Simulation summary

## ordered SnS₁.₅Te₀.₅ [Pmc2₁]
HSE06+D3(BJ) results
remark: doubtful
theoretical smallest direct gap: 0.309 eV

## MgCa₂AsSb (100) surface [Cmc2₁], film thickness 8.8 Å
DFT (r2SCAN) results
theoretical smallest direct gap: 1.053 eV

## GeSbTe [Pnna], atomically thin sheet, 1-layer
rev-vdW-DF2 results
theoretical smallest direct gap: 1.163 eV

## Ga3NAsSb [Imm2], (100) surface, 5.6 Å film
HISS results
theoretical smallest direct gap: 0.521 eV

## MgK₂H₃F (010) surface [Immm], film thickness 10.1 Å
HISS results
theoretical smallest direct gap: 3.704 eV

## Al₂AsBi (110) surface [I4̄2d], film thickness 4.3 Å
hybrid DFT (HSE06) results
theoretical smallest direct gap: 2.297 eV

## SrSnS2 [P21/m], (010) surface, 10.4 Å film
hybrid DFT (HSE06) results
theoretical smallest direct gap: 1.205 eV

## LiCdBO3 [P-1], (001) surface, 5.5 Å film
HISS+SOC results
theoretical smallest direct gap: 5.810 eV

## TeO₂ [Ima2]
hybrid DFT (HSE06) results
theoretical smallest direct gap: 4.148 eV
measured: TeO2 (alpha-TeO2 (paratellurite), P41212): smallest direct gap 3.79 eV (powder, diffuse reflectance spectroscopy)

## TlHClBr [Cm]
HISS results
theoretical smallest direct gap: 5.011 eV

## ZrS2I2 [P-1]
HSE06+D3 results
theoretical smallest direct gap: 2.192 eV

## ordered AlP₀.₅Sb₀.₅ (110) surface [I4̄2d], film thickness 4.1 Å
hybrid DFT (HSE06) results
theoretical smallest direct gap: 2.570 eV

## TiSrO₃ (112̄0) surface [R3̄], film thickness 8.0 Å
HISS results
theoretical smallest direct gap: 6.026 eV
measured: bulk TiSrO3 (cubic perovskite): smallest direct gap 3.75 eV (298 K, Gamma-Gamma)

## Al₂PN (010) surface [Cm], film thickness 15.6 Å
DFT (r2SCAN) results
theoretical smallest direct gap: 2.969 eV

## PtZrSe₄ [C2/m], atomically thin sheet, 1-layer
rVV10 results
theoretical smallest direct gap: 0.657 eV

## Sn2GeSe3 [P3m1], (11-20) surface, 8.2 Å film
hybrid DFT (HSE06) results
theoretical smallest direct gap: 1.498 eV

## CsPSSe₂ (110) surface [Immm], film thickness 17.0 Å
DFT (PBEsol) results
theoretical smallest direct gap: 1.312 eV

## Mg₆S₅Se (010) surface [C2/m], film thickness 11.1 Å
r2SCAN+D3(BJ) results
theoretical smallest direct gap: 2.282 eV

## MgSbSe2Br, (110) film, about 11 Å thick (on the ordered crystal's own axes)
HISS+SOC results
theoretical smallest direct gap: 2.652 eV

## AlYN₂ (100) surface [Pna2₁], film thickness 11.9 Å
mBEEF results
theoretical smallest direct gap: 1.645 eV

## Sr2ZnSb2 [Cmc21], (100) surface, 4.6 Å film
DFT (r2SCAN) results
theoretical smallest direct gap: 1.503 eV

## TiSiO₄ (001) surface [P4̄2₁m], film thickness 5.7 Å
TASK results
theoretical smallest direct gap: 3.528 eV

## AlIn₄P₂Sb₃ [Imm2]
hybrid DFT (HSE06) results
theoretical smallest direct gap: 0.632 eV

## AcNaPo₂ (112̄0) surface [R3̄m], film thickness 9.6 Å
HSE03 results
theoretical smallest direct gap: 1.816 eV